First-principles data

Formula & Space group & System & Functional & Remark & Result & expt. \\
\hline
Ba$_{2}$Cu$_{3}$S$_{5}$ & Cmmm & - & HSE06 hybrid DFT & - & volume per atom 24.3 Å^3/atom & - \\
zinc-blende magnesium telluride & - & +2% uniaxial strain along [001] & evGW@r²SCAN & - & calculated energy gap 4.37 eV & unstrained MgTe (F-43m): band gap 3.67 eV (2 K) \\
Pb$_{7}$Pd$_{5}$ & I4mm & - & HSE03 & - & calculated energy gap 0.00 eV & - \\
As$_{3}$SbSn$_{4}$Sr$_{2}$ & Cm & - & HSE06 hybrid DFT & - & volume per atom 29.1 Å^3/atom & - \\
InRbSe & Cmcm & - & r2SCAN meta-GGA & - & B$_{0}$ 25 GPa & - \\
CuPtS$_{2}$ & Pmna & - & PET-OMAD-S (machine-learned potential) & - & polycrystalline shear modulus in the Voigt-Reuss-Hill approximation 18.46 GPa; E$_{VRH}$ 51.99 GPa; Poisson's ratio (Voigt–Reuss–Hill average) 0.408; longitudinal sound velocity v$_{l}$ (polycrystalline) 3.969 km s⁻¹; transverse wave speed c$_{T}$ in a polycrystalline solid 1.562 km s⁻¹; θ$_{D}$^el 202.2 K & - \\
Cu$_{2}$In$_{2}$SbSn & P$\bar{4}$m2 & - & DFT (PBEsol) & - & calculated energy gap 0.00 eV & - \\
CsKNaP & P-3m1 & - & r2SCAN meta-GGA & - & min. optical phonon freq. at Γ (imag. as negative) 40.45 1/cm & - \\
GeRu$_{4}$Si$_{3}$Sr$_{2}$ & Amm2 & at 2.5 GPa & MACE-MPA-0 (machine-learned potential) & - & min. optical phonon freq. at Γ (imag. as negative) 100.7 1/cm & - \\
Br$_{4}$CaCs$_{2}$I$_{2}$Mg & I4/mmm & - & DD-r²SCANH & - & calculated energy gap 6.15 eV & - \\
Bi$_{2}$ClInSe$_{4}$ & C2/m & - & r2SCAN meta-GGA & doubtful: it relaxed to a cell whose proportions differ from the given one's by over 8% & static dielectric constant ε$_{0}$ 40.8 & - \\
N$_{2}$SSc$_{4}$Sn & P$\bar{6}$m2 & - & DFT (PBEsol) & - & min. optical phonon freq. at Γ (imag. as negative) 78.83 1/cm; 300 K lattice-scattering resistivity in the basal plane 13.32 uOhm cm; phonon-limited electrical resistivity ρ$_{c}$ at 300 K 169.8 uOhm cm; electron-phonon coupling parameter 0.232; conduction-electron mean free path at 300 K 9.726 nm & - \\
ordered Mg$_{0.8}$Zn$_{0.2}$O & R$\bar{3}$m & - & r2SCAN meta-GGA & - & ΔE$_{f}$ -2.74 eV per atom & - \\
MoSeTe & R3m & +3% biaxial strain in the (0001) plane & PBEsol+DMFT & - & calculated energy gap 0.40 eV & - \\
NiSn & P6$_{3}$/mmc & - & HISS & - & min. optical phonon freq. at Γ (imag. as negative) 136.6 1/cm & - \\
AsCaPPd$_{2}$ & I4mm & - & r²SCAN+rVV10 & - & DOS near E$_{F}$ (about ±0.2 eV) 0.365 states/eV per atom & - \\